Pd2B (I4/mcm)
functional: PBEsol+SOC
calculated band gap: 0.00 eV

SrZn2O3 (Immm), -1.5% biaxial strain in the (001) plane
functional: HSE06 hybrid DFT
calculated band gap: 2.95 eV

Rb2SrCd2S4 (C2/m), +2% biaxial strain in the (001) plane, other dimensions held
functional: HSE06 hybrid DFT
calculated band gap: 2.68 eV

La4Pd2Zn2BC (I4/mmm), +1.2% uniaxial strain along [100]
functional: HSE06 hybrid DFT
calculated band gap: 0.00 eV

ZnAl4As4S (R3m), +0.8% biaxial strain in the (0001) plane
functional: HSE06 hybrid DFT
calculated band gap: 2.19 eV

HfSnS2 (R-3m)
functional: HSE06 hybrid DFT
calculated band gap: 0.00 eV

SrHfF6 (Fm-3m), started as R-3
functional: HSE06 hybrid DFT
calculated band gap: 9.28 eV

Heusler ScCo2Sn, +3% biaxial strain in the (001) plane, other dimensions held
functional: HSE06 hybrid DFT
calculated band gap: 0.00 eV

WNbS2Se2 (Amm2)
functional: PBEsol+DMFT
calculated band gap: 0.00 eV

SrGeNb2O8 (C2/m), -1% biaxial strain in the (001) plane
functional: SOGGA11-X
calculated band gap: 7.79 eV

HfTaPt10 (C2/m), -2% biaxial strain in the (001) plane
functional: HSE06 hybrid DFT
calculated band gap: 0.00 eV

ScAl5N6 (P3m1)
functional: r2SCANh
calculated band gap: 4.16 eV

Cu4AlGaS6 (Cm), +1.2% biaxial strain in the (001) plane
functional: r2SCAN+D4
calculated band gap: 0.00 eV

MgZnS2 (I-42d), at 1 GPa
functional: TASK
calculated band gap: 4.87 eV

MoNiGe2 (P4mm), on the lattice of MoNiCu2
functional: MS-B86bl
calculated band gap: 0.00 eV

ScMn2Si2 (I4/mmm), on the lattice of DyMn2Si2
functional: HSE06 hybrid DFT
calculated band gap: 0.00 eV

InGa3Al3N7 (R3m)
functional: r2SCAN meta-GGA
calculated band gap: 1.32 eV

Y6Pd2LiAg3 (I4mm)
functional: HISS
calculated band gap: 0.00 eV

PbSn (Pmma)
functional: r2SCAN meta-GGA
calculated band gap: 0.00 eV

Sc2O2ClBr (P4mm)
functional: HSE06 hybrid DFT
calculated band gap: 4.98 eV

VMo3N4 (P-6m2), +1.2% shear strain between [0001] and [1-100]
functional: HSE06 hybrid DFT
calculated band gap: 0.00 eV

IrPt4 (I4/m), -1% uniaxial strain along [110]
functional: r2SCAN meta-GGA
calculated band gap: 0.00 eV

KSnAs (P3m1)
functional: HSE06 hybrid DFT
calculated band gap: 0.87 eV
expt.: KSnAs (P63mc): band gap = 0.65 eV (powder, diffuse reflectance)

Sr2TaNbO7 (Cm), -3% biaxial strain in the (001) plane
functional: HSE06 hybrid DFT
calculated band gap: 5.85 eV

Al2TeSe4 (I4/m), +1% biaxial strain in the (001) plane
functional: DD-r2SCANH
calculated band gap: 2.36 eV

Ta5NbC4 (P4/m), at 3 GPa
functional: DFT-LDA
calculated band gap: 0.00 eV

Sr2SiGeO6 (P2_1)
functional: HSEsol
calculated band gap: 5.62 eV

Ba2SeTe (R-3m)
functional: HSE06 hybrid DFT
calculated band gap: 2.43 eV

NiCu (Pm-3m)
functional: PBEsol+SOC
calculated band gap: 0.00 eV

GaAlN2 (P-4m2), at 10 GPa
functional: M05
calculated band gap: 5.34 eV

CoCuAl4 (R-3m)
functional: DFT-LDA
calculated band gap: 0.00 eV

Sc3YAl8 (P3m1)
functional: r2SCAN meta-GGA
calculated band gap: 0.00 eV